ScPt2Ga7 (I4/mmm), neutral Ga vacancy (4-fold site), 30-atom cell
functional: r²SCAN
density of states within about 0.4 eV of the Fermi level: 0.315 states/eV per atom

Pb3SeTe2 (C2/c), (010) surface, 20.2 Å film
functional: mBEEF
ionization potential: 4.9 eV

PbCdSe2 (R3m, #160), neutral lead vacancy, 28-atom supercell, referenced to the pure elements
functional: rVV10
remark: doubtful
formation energy: 2.3 eV

TbCuSb2 (P4/nmm, #129)
functional: r²SCAN
density of states within about 0.2 eV of the Fermi level: 0.379 states/eV per atom
spin polarisation near the Fermi level: -19.55 %
largest spin moment on one atom: 5.782 μB
measured: ordered moment = 7.8 μB (for Tb, 1.4 K, neutron powder diffraction)

PdPtGe (P3m1), (11-20) surface, 8.1 Å film
functional: LDA
remark: doubtful: it includes the strain energy of another functional's geometry
surface energy: 1.8 J/m²

LaScRhSi2 (I-4m2, #119)
functional: HSE06
density of states within about 0.2 eV of the Fermi level: 0.394 states/eV per atom

BaIrGa2 (P63/mmc, #194)
functional: r²SCAN+D3(BJ)-ATM+SOC
formation energy: -0.6 eV per atom

Nb4SiBi2 (I4/mcm)
functional: HSE12s
calculated band gap: 0.0 eV

PtPd3Ga4 (R3, #146), zinc at the gallium position (next to 6 Ga, 6 Pd and 1 Pt), sublattice concentration 1/16
functional: SevenNet-0 (machine-learned potential)
substitution energy: 0.1 eV

MgCN2, (11-20)-oriented film, approx. thickness 8 Å, Ba instead of the outermost Mg
functional: EV93
ionization potential: 2.2 eV

Ti6PdAu (Pm-3)
functional: AM05
density of states within about 0.4 eV of the Fermi level: 1.258 states/eV per atom

PbO2 (Pnma), Ga substituting for Pb, 1 in 8
functional: r²SCAN+SOC
remark: doubtful: it includes the strain energy of another functional's geometry
substitution energy: -0.4 eV

CaInO2Cl (C2/m, #12), neutral oxygen vacancy (next to 1 Ca and 3 In), 30-site supercell
functional: PBEsol
calculated widest gap near the Fermi level: 1.746 eV
calculated gap between filled and empty levels: 1.746 eV

SnZnO2 (Pm, #6), (010) surface, 5.1 Å thin film
functional: r²SCAN
calculated band gap: 1.7 eV

BeZn2Se2Te (P3m1, #156), (11-20) surface, 9.9 Å thin film
functional: HSE06
electron affinity: 3.2 eV

Lu3Sc3Ru4Al2 (I4/mmm, #139)
functional: PBEsol
volume: 18 Å³ per atom

Sn3InGe11C3 (P1, #1), mid pair
functional: HSE03
density of states within about 0.4 eV of the Fermi level: 0.109 states/eV per atom

Hf2ZrTiSe8, sheet
functional: HSE12
ionization potential: 6.2 eV

ordered HfSb0.5As0.25P0.25 (P-3m1, #164)
functional: SCAN
remark: doubtful
density of states within about 0.4 eV of the Fermi level: 0.246 states/eV per atom

MgCd3Zn2Te4S2 (Cm, #8)
functional: r²SCAN
hole mass (harmonic mean over directions): 0.358 m_e
energy of mixing from MgCd3Zn2S6 and MgCd3Zn2Te6 in the Cm structure: 34.63 meV/atom

theta-Al2O3, arsenic at the oxygen position (site 1 of 3), sublattice concentration 1/36
functional: r²SCAN+rVV10
remark: doubtful: the cell isn't fully relaxed
calculated widest gap near the Fermi level: 2.654 eV
calculated gap between filled and empty levels: 0.782 eV
measured: undoped Al2O3 (θ, C2/m): band gap = 7.4 eV

B2 AgCd, (110) surface, 14.1 Å thin film
functional: r²SCAN
remark: doubtful
density of states within about 0.2 eV of the Fermi level: 0.287 states/eV per atom

Mg3La3AuIn2 (P31m, #157), mercury at the indium position, sublattice concentration 1/12
functional: r²SCAN
lattice constant a: 7.771 Å
lattice constant c: 4.742 Å
mean distance from the doped site to its 9 nearest neighbours: 3.241 Å
change in volume per atom: -0.373 %

Mg2Pd3Sb (P-3m1, #164), (10-10) surface, 11.7 Å thin film
functional: vdW-DF3-opt1
density of states within about 0.2 eV of the Fermi level: 0.411 states/eV per atom

Mn3WO6 (R3, #146), neutral manganese vacancy (site 1 of 3), 40-site supercell
functional: r²SCAN+rVV10
calculated widest gap near the Fermi level: 1.076 eV
calculated gap between filled and empty levels: 1.076 eV

AgCuAu2Sn2 (Immm, #71)
functional: LDA
density of states within about 0.2 eV of the Fermi level: 0.339 states/eV per atom

U4Co3PtSn2 (Amm2)
functional: PBEsol
density of states within about 0.4 eV of the Fermi level: 2.123 states/eV per atom
spin polarisation near the Fermi level: 48.69 %
largest spin moment on one atom: 1.140 μB

HfVO4 (C2/m, #12), (100) surface, 18.1 Å thin film
functional: PBEsol
calculated band gap: 0.2 eV

Ga2NP (Pmc21, #26), (110) surface, 15.2 Å thin film
functional: HSE06
electron affinity: 3.9 eV

SrYIr4 (F-43m, #216), scandium at the yttrium position, sublattice concentration 1/4
functional: PBEsol+SOC
density of states within about 0.4 eV of the Fermi level: 0.814 states/eV per atom

UNI, neutral I vacancy in a sheet, 24-atom cell
functional: GAM
remark: doubtful
work function: 4.0 eV

rhombohedral MoB2, nitrogen at the boron position (site 2 of 2), sublattice concentration 1/16
functional: PET-MAD-S 1.6 (machine-learned potential)
substitution energy: 3.5 eV